| formula | symmetry | system | measured | method | remark | result |
|---|---|---|---|---|---|---|
| cubic PtNa2 | Pn-3m | - | - | r2SCAN+rVV10 | - | net magnetization 0.0 μB per atom |
| MgZnSe2 | P-4m2 | temperature: 300 | - | Boltzmann equation in PET-MAD, on a structure that the potential relaxed and DFT didn't | - | off-diagonal share of the lattice thermal conductivity at 300 K in an MLIP-based BTE calculation 0.28 %; τ_4ph⁻¹/τ_tot⁻¹ for heat-carrying phonons at T = 300 K (machine-learned potential, Boltzmann equation) 15.7 %; phonon mean free path at 50% cumulative lattice thermal conductivity at 300 K (BTE, machine-learning potential) 119.6 nm; 300 K lattice thermal conductivity (LTC) along a from the Peierls–Boltzmann equation using a machine-learned potential 17.95 W m-1 K-1; b-axis lattice thermal conductivity at 300 K (machine-learned interatomic potential, phonon BTE) 17.95 W m-1 K-1; lattice thermal conductivity along [001] at 300 K obtained by solving the BTE with MLIP force constants 15.79 W m-1 K-1 |
| Nowotny phase Mo5Si3C | - | - | - | DFT (r2SCAN) | - | 58.4 nm reflectivity calculated with time-dependent DFT 33.4 %; 30.4 nm reflectivity calculated with time-dependent DFT 1.62 %; TDDFT absorption depth at 58.4 nm 8.2 nm; TDDFT absorption depth at 30.4 nm 9.5 nm |
| orthorhombic GeAsTe | Pnna | temperature: 600, bands: hse06, carriers: electrons, doping: 19 | - | phonons at Γ and the response to a field (r2SCAN+rVV10) | - | static relative permittivity supplied to AMSET 12.2; ħω_po 12 meV |
| monoclinic AlRu2P | P2_1 | - | - | DFT (r2SCAN) | - | density ρ 8.04 g cm⁻³; formation energy ΔE_cp relative to the most competing phases 67 meV per atom; E_coh 5.51 eV/atom |
| rhombohedral AlBeAsTe | R3m | - | - | DFT (r2SCAN) | - | density ρ 4.33 g cm⁻³; E_coh 3.66 eV/atom |
| tetragonal MoZr4Si3 | I4/mcm | - | - | DFT-PBEsol | - | net magnetization 0.0 μB per atom |
| TaON | I41md | temperature: 300 | - | Boltzmann equation in PET-MAD, on a structure that the potential relaxed and DFT didn't | - | direction-averaged lattice thermal conductivity at 300 K from the phonon BTE with a machine-learning interatomic potential 7.97 W m-1 K-1; highest principal lattice thermal conductivity at 300 K from the Peierls–Boltzmann equation with a machine-learned force field 10.42 W m-1 K-1; smallest principal value of the MLIP-based BTE lattice thermal conductivity tensor at 300 K 3.05 W m-1 K-1; max-to-min anisotropy ratio of the phonon thermal conductivity at 300 K from BTE calculations with a machine-learned force field 3.41; isotropic average of κ_l at 300 K in the absence of isotopic disorder (MLFF-based Boltzmann transport calculation) 7.97 W m-1 K-1; average phonon linewidth as a percentage of frequency at 300 K from a BTE calculation with a machine learning potential (MLP) 3.57 % |
| BaTaO3 | Pm-3m | - | - | DFT (r2SCAN) | - | enthalpy of formation -3.1 eV/atom |
| Ba2AuP | Fm-3m | temperature: 300 | - | DFT (r2SCAN) | - | c-axis lattice thermal conductivity at 300 K from the Boltzmann transport equation with r2SCAN 1.17 W m-1 K-1 |
| orthorhombic OsThSe2S | Pnma | - | - | HSE06+D3 | - | theoretical direct band gap 0.72 eV; theoretical band gap in the presence of spin-orbit coupling 0.65 eV; density ρ 10.28 g cm⁻³; formation energy ΔE_cp relative to the most competing phases 238 meV per atom |
| rhombohedral perovskite lanthanum orthochromite | - | temperature: 600 | - | Boltzmann equation in the hybrid HSE06 | without scattering by spins | HSE06-BTE ⟨κ_l⟩ at 600 K 1.94 W m-1 K-1; lattice contribution to the thermal conductivity at 600 K, minimized over direction (Boltzmann equation, HSE06 hybrid functional) 1.80 W m-1 K-1; κ_L anisotropy (max/min) at 600 K from the HSE06 phonon BTE 1.23 |
| orthorhombic AlCr2B2 | Cmmm | - | - | DFT-PBEsol | - | square-wire resistivity ρ (w = 8 nm, T = 300 K) 9.5 uOhm cm |
| triclinic Ti5Cr4GeO18 | P-1 | - | - | r2SCAN+U | - | net magnetization 0.0 μB per atom |
| monoclinic SrMgTe2O6 | P2_1/c | - | - | Boltzmann equation in r2SCAN | - | r2SCAN BTE coherent share of κ_lat at 300 K 36.00 %; ratio of largest to smallest principal lattice thermal conductivity at 300 K from the phonon Boltzmann equation at the r²SCAN level 1.56; lattice contribution to the thermal conductivity along the least conducting axis at 300 K, calculated by solving the BTE with the r²SCAN functional 0.98 W m-1 K-1; average relative linewidth ⟨Γ/ω⟩ at 300 K from the r2SCAN phonon Boltzmann equation 4.20 %; mean phonon thermal conductivity at 300 K calculated with the r2SCAN functional 1.17 W m-1 K-1 |
| alpha-germanium(II) telluride | R3m | - | density 6.2 g/cm³ (approximate), cohesive energy 589 kJ/mol (heats of formation) | r2SCAN+rVV10 | - | density ρ 6.12 g cm⁻³; formation energy ΔE_cp relative to the most competing phases 24 meV per atom; E_coh 3.33 eV/atom |
| tetragonal nickel sulphide | P4_2/mmc | ISPIN = 1 | - | DFT (r2SCAN) | - | modulus of rigidity (G) 27.8 GPa; Young's modulus E 77.3 GPa |
| tetragonal Fe6MnV | P4/mmm | - | - | DFT (r2SCAN) | - | V/N 12 Å^3/atom |
| tetragonal BiLu2Ca7LiS4F16 | I4mm | - | - | HSE06 with spin-orbit coupling | - | HSE06 band-gap energy (SOC included) 0.26 eV; HSE06 spin splitting at the valence band maximum 0.000 meV; HSE06 linear spin-splitting constant α_VBM 0.00 eV Å; proportion of Rashba-type spin texture at the VB edge calculated with HSE06 0.00 %; CBM spin splitting (HSE06) 242 meV; linear spin-splitting coefficient at the conduction band minimum (HSE06) 4.38 eV Å |
| Cu4MgZnGe2O8 | P2/m | - | - | DFT-PBEsol | - | net magnetization 0.0 μB per atom |
| orthorhombic SnMnGeO5 | Pnma | - | - | r2SCAN+U | - | theoretical direct band gap 1.63 eV |
| tetragonal carbon dioxide(1 0 2) surface | P4_2/mnm | - | - | DFT (r2SCAN) | - | surface formation energy 0.1 J/m² |
| ThCr2Si2-type Co2TlS2 | - | - | net moment 0.328 μB/atom (from the saturation magnetisation) | DFT (r2SCAN) | - | net magnetization 0.0 μB per atom |
| Cs2LiBiO3 | Pnma | (101) surface | - | DFT (r2SCAN) | - | surface formation energy 0.1 J/m² |
| monoclinic GeSiAs2 | P2/m | - | - | DFT (r2SCAN) | - | V/N 32 Å^3/atom |
| hexagonal Al4Zr2Ho3 | P6_3/mcm | - | - | DFT-PBEsol | - | density ρ 6.66 g cm⁻³; D(E_F) 1.16 per eV per atom |
| orthorhombic Ta2AlGaNa4O10(0 1 0) surface | Pmc2_1 | - | - | DFT (r2SCAN) | - | surface formation energy 1.1 J/m² |
| CsCu4InSnAs4Se12 | I-4 | temperature: 300 | - | Boltzmann equation in PET-MAD, on a structure that the potential relaxed and DFT didn't | - | direction-averaged lattice thermal conductivity at 300 K from the phonon BTE with a machine-learning interatomic potential 0.89 W m-1 K-1; highest principal lattice thermal conductivity at 300 K from the Peierls–Boltzmann equation with a machine-learned force field 0.94 W m-1 K-1; smallest principal value of the MLIP-based BTE lattice thermal conductivity tensor at 300 K 0.80 W m-1 K-1; max-to-min anisotropy ratio of the phonon thermal conductivity at 300 K from BTE calculations with a machine-learned force field 1.17; isotropic average of κ_l at 300 K in the absence of isotopic disorder (MLFF-based Boltzmann transport calculation) 0.90 W m-1 K-1; average phonon linewidth as a percentage of frequency at 300 K from a BTE calculation with a machine learning potential (MLP) 3.80 % |
| Y2O3 | R-3c | temperature: 300 | Y2O3 (Ia-3): thermal conductivity 13.4 W/(m K) (single crystal, 298 K) | Boltzmann equation in r2SCAN | - | mean phonon thermal conductivity at 300 K calculated with the r2SCAN functional 13.4 W m-1 K-1; lattice contribution to the thermal conductivity along the least conducting axis at 300 K, calculated by solving the BTE with the r²SCAN functional 12.60 W m-1 K-1; ratio of largest to smallest principal lattice thermal conductivity at 300 K from the phonon Boltzmann equation at the r²SCAN level 1.09; average relative linewidth ⟨Γ/ω⟩ at 300 K from the r2SCAN phonon Boltzmann equation 1.58 %; r2SCAN BTE coherent share of κ_lat at 300 K 2.44 % |
| rhombohedral Al2CaBa2O6 | R-3m | - | - | DFT (r2SCAN) | - | bulk modulus B_0 102 GPa |
| tetragonal AlIn3N4 | I-42m | - | - | r2SCAN+rVV10 | - | V/N 14 Å^3/atom |
| LiMoO2 | R-3m | - | - | r2SCAN+U, at 0 K, by one route | - | P_s 0 μC/cm² |